First-principles data

Crystal & Space group & Case & expt. & Functional & Remark & Result \\
\hline
TaRhNi4 & F-43m & neutral Ta vacancy, 24-atom cell & - & PBEsol+SOC & - & mean density of states in a window of roughly ±0.4 eV centred on E_F 1.526 states/eV per atom; M_tot per cell 0.585 μ_B; highest spin moment of any atom 0.033 μ_B \\
Y2TeSe & P63/mmc & - & - & DFT (LDA) & - & computed bandgap energy 0.0 eV \\
triclinic In₄GaP₂As₃ & P1 & - & - & DFT (LDA) & - & computed HOMO-LUMO energy gap ΔE_HL 0.000 eV \\
trigonal Cu₃Al (112̄0) surface & P3m1 & 6.6 Å thin film & - & DFT-HSE06 & - & computed bandgap energy 0.0 eV \\
rhombohedral LuCuO₂ & R3̄m & zirconium on the lutetium site (ZrLu), 1 out of 7 & - & PET-OMat-S (machine-learned potential) & - & substitutional energy 1.1 eV \\
tetragonal RhCu₂Al₃ & P4/mmm & germanium on the aluminum site (GeAl) (next to 6 Al, 4 Cu and 4 Rh), 1 out of 12 & - & vdW-DF-cx & doubtful: it includes the strain energy of another functional's geometry & substitutional energy 1.4 eV \\
trigonal SrBi₂O₆ & P3̄1m & - & - & DFT-HSE06 & - & computed HOMO-LUMO energy gap ΔE_HL 2.725 eV \\
cubic Sr₂Ca₆IrPd & Fm3̄m & - & - & HISS & - & mean density of states in a window of roughly ±0.4 eV centred on E_F 0.604 states/eV per atom \\
tetragonal YTi₂Ir₂ (100) surface & I4/mmm & 4.2 Å thin film & - & DFT (LDA) & - & workfunction 4.0 eV \\
tetragonal ZrMn₂P₂ (100) surface & I4/mmm & 7.6 Å thin film & - & r²SCAN-L & doubtful & workfunction 4.4 eV \\
Bi2Se2Te & R3m & sheet, 2 layers & bulk Bi2Se2Te (alloy, R-3m): band gap 0.25 eV (ARPES at 10-80 K) & HSE06+D3 & - & computed bandgap energy 0.9 eV \\
cubic ScCoCuIn (110) surface & F4̄3m & 4.4 Å thin film & - & N12 & - & workfunction 3.2 eV \\
Sn3Ge4Si5 & P1 & neutral Ge vacancy (site 1 of 4), 24-atom cell & - & DFT-PBEsol & - & mean density of states in a window of roughly ±0.4 eV centred on E_F 0.215 states/eV per atom \\
elemental gallium-III (110) surface & - & 14.0 Å thin film & Ga (Cmce): mean surface energy 0.77 J/m² (293 K) & DFT-PBEsol & - & γ_surf 0.7 J m⁻² \\
TiCo & Pnma & - & - & MACE-MPA-0 (machine-learned potential) & - & cell volume per atom 13 Å³ per atom \\
AlTe & - & sheet & - & WC & - & electron affinity (EA) 3.2 eV \\
tetragonal MnFe₃Ni (110) surface & I4mm & 7.9 Å thin film & - & DFT-r2SCAN & doubtful & workfunction 4.4 eV \\
rhombohedral CaBi₂O₄ & R3̄m & sheet, thickness 1 layer & - & rev-vdW-DF2 & doubtful & hole effective mass m_h* harmonically averaged over directions 1.557 m_0 \\
FrCsTeCl6 & F-43m & - & - & DFT-HSE06 & - & computed bandgap energy 3.6 eV \\
In5NP2Sb2 & R3m & (11-20) surface, 8.4 Å film & - & DFT-r2SCAN & - & computed min. direct gap 0.704 eV \\
rhombohedral Y₂CoNiO₆ & R3̄ & neutral vacant cobalt site (VCo), 40 atoms/cell & - & DFT-r2SCAN & - & mean outward NN displacement Δr around the defect 0.181 Å; maximum change in position of a host atom 0.679 Å \\
Au2Cu8Si & C2/m & (100) surface, 19.0 Å film & - & HISS & doubtful: it includes the strain energy of another functional's geometry & γ_surf 1.4 J m⁻² \\
Sc2Ni5Cu5 & Pmmm & neutral Sc vacancy (next to 10 Cu and 8 Ni), 24-atom cell & - & DFT-r2SCAN & - & mean density of states in a window of roughly ±0.4 eV centred on E_F 0.736 states/eV per atom \\
TiTe5 & Cmcm & sheet, 2 layers & - & MGGAC & - & mean density of states in a window of roughly ±0.2 eV centred on E_F 0.154 states/eV per atom \\
tetragonal IrInO₄ & I4₁md & neutral antisite iridium on the indium sublattice (IrIn), supercell size: 24 atoms, reference: pure elements & - & vdW-DF-cx & - & energy of formation 1.0 eV \\
Hf2CrSi2 & P4/mbm & (100) surface, 6.4 Å film & - & DFT-PBEsol & - & mean density of states in a window of roughly ±0.2 eV centred on E_F 0.801 states/eV per atom; spin polarization P close to the Fermi level -39.88 %; highest spin moment of any atom 2.163 μ_B \\
monoclinic AgCd₂GaS₂Se₂ & Pm & zinc on the gallium site (ZnGa), 1 out of 4 & - & DFT-HSE06 & - & computed largest eigenvalue gap in the neighborhood of the Fermi level 0.506 eV; computed HOMO-LUMO energy gap ΔE_HL 0.000 eV \\
Cd2Zn3S5 & C2 & (100) surface, 4.4 Å film & - & HISS & - & electron affinity (EA) 4.2 eV \\
orthorhombic P₄N₆O (010) surface & Pnnm & 6.9 Å thin film & - & DFT-HSE06 & - & electron affinity (EA) 3.7 eV \\
tetragonal MgSc₂Se₄ (magnesium scandium selenide) & P4̄2m & - & - & LAK & - & formation enthalpy -1.5 eV/atom \\
hexagonal Ta₂RuAl₃ & P6₃/mmc & - & - & OFR2 & - & mean density of states in a window of roughly ±0.4 eV centred on E_F 0.641 states/eV per atom \\
cubic CrAsSe & P2₁3 & neutral hydrogen at an interstitial site (Hᵢ), 24 atoms/cell & - & r²SCAN+rVV10 & - & computed largest eigenvalue gap in the neighborhood of the Fermi level 0.815 eV; computed HOMO-LUMO energy gap ΔE_HL 0.815 eV \\